| compound | space group | system | observed | functional | remark | result |
|---|---|---|---|---|---|---|
| hexagonal close-packed yttrium | - | - | volume = 33.79 Å³/atom (diffraction) | DFT (PBEsol) | - | V/N 31.2 Å³/atom |
| boron nitride | F-43m | -3% strain applied along the [110] axis | unstrained BN (F-43m): volume = 5.91 Å³/atom (diffraction) | GFN1-xTB (tight binding) | - | V/N 5.8 Å³/atom |
| LuAu2 | I4/mmm | - | - | PET-OMAD-S (machine-learned potential) | without LO-TO splitting | highest Γ-point phonon frequency 123 cm-1 |
| TiWGe4 | P4/mmm | - | - | DFT (PBE) | - | enthalpy of formation -0.08 eV atom⁻¹ |
| V3Sb | Pm-3n | at the lattice parameters of Nb3Sb | - | PW91 | doubtful | density of states N(E) averaged over approximately EF ± 0.2 eV 0.811 states/eV per atom |
| RuMo | P-3m1 | - | - | optB88-vdW | - | enthalpy of formation 0.11 eV atom⁻¹ |
| antifluorite dilithium selenide | - | +2% strain applied along the [111] axis | - | DFT (PBEsol) | - | total energy per atom referenced to zero strain 1.433 meV per atom; stress along the uniaxial loading direction (positive for tension) 1.276 GPa |
| LuAsO3 | R-3c | - | - | DFT (LDA) | - | calculated electronic band gap 0.16 eV |
| Ba2NBr | R-3m | at the lattice parameters of Ba2NCl | - | HSE06@PBE | - | calculated electronic band gap 1.85 eV |
| fcc titanium | - | P = 8 GPa | Ti (P63/mmc) at ambient pressure: plasma energy = 2.52 eV (Drude fit by eye to infrared optical constants) | DFT (LDA) | - | density of states N(E) averaged over approximately EF ± 0.2 eV 1.538 states/eV per atom; average vF 3.890 10⁵ m/s; intraband plasma frequency ωp (isotropic average) 6.555 eV; orientation-averaged ρλ product 4.828 10⁻¹⁶ Ω m² |
| CuAu-ordered GaAlN2 | P-4m2 | +0.8% biaxial strain in the (001) plane | - | DFT (LDA) | - | direction-averaged hole mass mh (harmonic mean) 0.540 m₀; total energy per atom referenced to zero strain 1.060 meV per atom; half-trace of the in-plane stress tensor (compression negative) 2.144 GPa |
| sphalerite zinc monoselenide | - | +1.5% biaxial strain parallel to (001) | unstrained ZnSe (F-43m): electron mass = 0.16 m_e (298 K, density-of-states) | AM05 | - | electron band mass 0.10 m₀ |
| zinc-blende gallium monophosphide | F-43m | - | hole mass = 0.67 m_e (sphalerite) | DFT (PBEsol) | - | direction-averaged hole mass mh (harmonic mean) 0.205 m₀ |
| hcp hafnium metal | - | - | - | PBE+SOC | - | density of states N(E) averaged over approximately EF ± 0.2 eV 0.799 states/eV per atom; average vF 3.768 10⁵ m/s |
| Ca3Ag | Pm-3m | - | - | PW91 | doubtful: it includes the strain energy of another functional's geometry | alloy formation energy referenced to the Fm-3m phases of calcium and silver -33.08 meV per atom |
| molybdenum monophosphide | P-6m2 | +3% biaxial strain parallel to (10-10) | - | DFT (PBE) | - | density of states N(E) averaged over approximately EF ± 0.2 eV 0.420 states/eV per atom; average vF 5.854 10⁵ m/s; intraband plasma frequency ωp (isotropic average) 5.237 eV; orientation-averaged ρλ product 11.49 10⁻¹⁶ Ω m²; total energy per atom referenced to zero strain 34.32 meV per atom; half-trace of the in-plane stress tensor (compression negative) 12.30 GPa |